First-principles data

We ran HSE06 on TiNbC2 (Pmm2, no. 25) and found that its calculated VBM–CBM gap is 0.00 eV.

We ran HISS on Hf6ZrTiRh4 (I4mm) and found that its calculated VBM–CBM gap is 0.00 eV.

We ran r2SCAN on NaAuPbSe2 (P2/c, no. 13) and found that its calculated VBM–CBM gap is 1.10 eV.

We ran HSE06 on CsBiSeTe (R3m, no. 160) and found that its calculated VBM–CBM gap is 1.64 eV.

We ran CAM-B3LYP on Rb5CuSb2 (R-3m) (on the lattice of K5CuSb2) and found that its calculated VBM–CBM gap is 4.15 eV.

We ran HSE06 on Li2O (P4_2/mnm, no. 136) (biaxial ε∥ = -3.6%, (110) plane) and found that its calculated VBM–CBM gap is 5.03 eV. Measurements on unstrained Li2O (Fm-3m) find an optical gap of 6.6 eV (optical absorption).

When NbRhCo2Ni2 (Imm2, no. 44) is calculated with LDA, the calculated VBM–CBM gap is 0.00 eV.

When ordered Sr1.5Ca0.5SnO4 (Pm, no. 6) is calculated with HSE06, the calculated VBM–CBM gap is 4.26 eV.

We ran GW (G0W0 from r²SCAN) on Al2O3 (C2/m) (on the lattice of Ga2O3) and found that its calculated VBM–CBM gap is 6.48 eV. In experiments on unstrained Al2O3 (θ, C2/m), the band gap is 7.4 eV.

We ran PBEsol+DMFT on LuRuZn2 (I4/mmm, no. 139) and found that its calculated VBM–CBM gap is 0.00 eV.

When HfPd2 (P6/mmm, no. 191) is calculated with r2SCAN, the calculated VBM–CBM gap is 0.00 eV.

When Cs4OBrI (I4mm, no. 107) is calculated with DD-RSH-CAM, the calculated VBM–CBM gap is 3.82 eV.

When Cd3ZnTe4 (Amm2) (-1.5% uniaxial strain along [100]) is calculated with r2SCAN, the calculated VBM–CBM gap is 1.12 eV.

We ran GLLB-SC on MgZrN2 (R-3m, no. 166) (biaxial ε∥ = +1%, (0001) plane) and found that its calculated VBM–CBM gap is 2.62 eV.

We ran DD-RSH-CAM on Cs2GaCl5 (I4mm, no. 107) and found that its calculated VBM–CBM gap is 7.39 eV.

When HfTiCSb (P6_3mc, no. 186) is calculated with PBEsol+DMFT, the calculated VBM–CBM gap is 0.00 eV.

When PtCu2Ga (P4/mmm) is calculated with SCAN, the calculated VBM–CBM gap is 0.00 eV.

We ran r²SCAN+rVV10 on CrAlS3 (Cmc2_1, no. 36) and found that its calculated VBM–CBM gap is 1.48 eV.

When CuBiTiS4 (Imma, no. 74) is calculated with HSE06 (remark: doubtful), the calculated VBM–CBM gap is 0.41 eV.

When Ge6S2Se3Te (C2/m, no. 12) is calculated with HSE06, the calculated VBM–CBM gap is 0.00 eV.

We ran CAM-B3LYP on Be2PdO4 (Cmmm, no. 65) and found that its calculated VBM–CBM gap is 6.53 eV.

We ran HSE06 on ordered Cs1.5K0.5Mo0.5W0.5O4 (P3m1, no. 156) and found that its calculated VBM–CBM gap is 6.37 eV.

We ran GW (G0W0 from HSE06) on AgAlO2 (I-42d, no. 122) and found that its calculated VBM–CBM gap is 3.05 eV. In experiments on AgAlO2 (Pna21), the band gap is 2.83 eV.

When ordered HgS0.25Se0.25Te0.5 (P3m1, no. 156) is calculated with TM, the calculated VBM–CBM gap is 0.00 eV.